{"formula": "Mn2FePt2Ni7", "sg": "Cmmm", "case": "neutral Pt-site vacancy, 24-atom supercell", "xc": "GGA-PBEsol", "electronic density of states near the Fermi level (within about 0.4 eV) [states/eV per atom]": 1.014, "DOS spin polarization near E_F [%]": -2.82, "net spin magnetisation per cell [Bohr magnetons]": 28.38, "maximum local spin moment [Bohr magnetons]": 3.401}
{"formula": "MgPd7Sb2As2", "sg": "C2/m", "xc": "HSE06", "calculated bandgap energy [eV]": 0.00}
{"formula": "ordered Cd0.2Hg0.4Zn0.4Te", "sg": "R3m", "xc": "GGA-PBEsol", "G_VRH [GPa]": 16.63, "Young's modulus (Voigt–Reuss–Hill average) [GPa]": 44.33, "stiffness matrix element C11 [GPa]": 68.66, "stiffness matrix element C12 [GPa]": 32.08, "stiffness matrix element C13 [GPa]": 29.42, "stiffness matrix element C33 [GPa]": 78.33}
{"formula": "pyrite-type GeN2", "sg": "Pa-3", "case": "P-on-Ge substitution, sublattice concentration 1/8", "xc": "r²SCAN", "cell parameter a [Å]": 4.688, "average bond length at the dopant site (6 nearest neighbors) [Å]": 1.998, "change in cell volume per atom [%]": 0.332}
{"formula": "MgY2GeO6", "sg": "R-3", "xc": "DSH", "calculated largest gap near E_F [eV]": 8.021, "calculated E_gap (HOMO-LUMO) [eV]": 8.021}
{"formula": "kesterite CuAgZnSnS4", "xc": "GGA-PBEsol", "bulk modulus B_0 [GPa]": 73}
{"formula": "W2AgCuAl8", "sg": "P312", "case": "Ta-on-W substitution (next to 9 Al and 3 Cu), sublattice concentration 1/6", "xc": "WC", "remark": "doubtful: it includes the strain energy of another functional's geometry", "ΔE_sub [eV]": -0.20}
{"formula": "ScCu2Al", "sg": "Fm-3m", "case": "(110) facet, d_slab = 6.5 Å", "xc": "AM05", "specific surface energy [J m⁻²]": 1.84}
{"formula": "Ti3Ir2In3", "sg": "P-62m", "case": "Sc substituting for Ti, 1 in 9", "xc": "r2SCAN+SOC", "remark": "doubtful: it includes the strain energy of another functional's geometry", "ΔE_sub [eV]": -0.38}
{"formula": "AuSn3", "sg": "C2", "case": "neutral Au-site vacancy (site 2 of 3), 32-atom supercell", "xc": "GAM", "electronic density of states near the Fermi level (within about 0.4 eV) [states/eV per atom]": 0.447}
{"formula": "LiLa4Ti3O12", "sg": "P-1", "xc": "r²SCAN", "electronic density of states near the Fermi level (within about 0.4 eV) [states/eV per atom]": 0.182, "DOS spin polarization near E_F [%]": 61.70, "maximum local spin moment [Bohr magnetons]": 0.418}
{"formula": "AgInTe2", "sg": "I-42d", "xc": "GGA-PBEsol", "stiffness matrix element C44 [GPa]": 20.20, "ν_VRH": 0.353, "polycrystalline longitudinal elastic wave velocity v_l [km/s]": 3.258, "transverse acoustic velocity v_T in polycrystalline form [km/s]": 1.552, "Debye characteristic temperature from elastic data [K]": 162.0, "expt.": "longitudinal speed of sound 3.159 km/s (diamond-like, ceramic, ultrasonic resonance interference), transverse speed of sound 1.516 km/s (diamond-like, ceramic, ultrasonic resonance interference), Debye temperature 155.9 K (extrapolated to 0 K)"}
{"formula": "PbCd3Se2S2", "sg": "Cm", "xc": "PET-MAD-S 1.6 (machine-learned potential)", "bulk modulus B_0 [GPa]": 35}
{"formula": "beta-zinc molybdate", "case": "Mn-on-Mo substitution, sublattice concentration 1/4", "xc": "TM", "net spin magnetisation per cell [Bohr magnetons]": 1, "maximum local spin moment [Bohr magnetons]": 2.265}
{"formula": "NbW3Co3NiGe4", "sg": "Pm", "xc": "LDA", "electronic density of states near the Fermi level (within about 0.4 eV) [states/eV per atom]": 0.687}
{"formula": "RuSn2", "sg": "I4/mcm", "case": "(100) surface, 15.9 Å film", "xc": "PET-MAD-S 1.6 (machine-learned potential)", "specific surface energy [J m⁻²]": 1.11}
{"formula": "Sr4GeTeI2", "sg": "P2/m", "case": "Sb-on-Ge substitution, sublattice concentration 1/4", "xc": "r²SCAN", "calculated largest gap near E_F [eV]": 0.479, "calculated E_gap (HOMO-LUMO) [eV]": 0.000}
{"formula": "gamma-gallium(II) selenide", "sg": "R3m", "case": "Li-on-Se substitution (site 2 of 2), sublattice concentration 1/14", "xc": "MS0", "net spin magnetisation per cell [Bohr magnetons]": 1, "maximum local spin moment [Bohr magnetons]": 0.091}
{"formula": "LaRuSi2", "sg": "P21/m", "case": "Y substituting for La, 1 in 8", "xc": "HSE06", "ΔE_sub [eV]": -0.04}
{"formula": "Ni3CuAl2", "sg": "Cmmm", "xc": "r²SCAN", "cell parameter a [Å]": 3.468, "unit-cell edge length b [Å]": 11.27, "unit-cell edge length c [Å]": 3.520, "crystal density [g/cm3]": 7.091, "mean NN distance [Å]": 2.471, "shortest interatomic distance [Å]": 2.471}
{"formula": "Y3Ir2Ga9", "sg": "C2/m", "xc": "r²SCAN", "cell parameter a [Å]": 13.06, "unit-cell edge length b [Å]": 9.427, "unit-cell edge length c [Å]": 4.235}
{"formula": "Sc3Ru2Ni", "sg": "P4/mmm", "case": "(110) surface, 6.7 Å film", "xc": "r²SCAN", "mean NN distance [Å]": 2.676, "separation of the film's two opposite outermost atomic planes [Å]": 4.509, "shortest interatomic distance [Å]": 2.593}
{"formula": "Cd4SnSe5", "sg": "I4/mmm", "case": "(100) facet, d_slab = 6.0 Å", "xc": "r2SCAN+rVV10", "specific surface energy [J m⁻²]": 0.79}
{"formula": "In2Al5As5Sb2", "sg": "Cm", "case": "neutral In-on-Al antisite (site 2 of 5), 42-atom cell, from the pure elements", "xc": "LDA", "remark": "doubtful: it includes the strain energy of another functional's geometry", "formation energy [eV]": 0.42}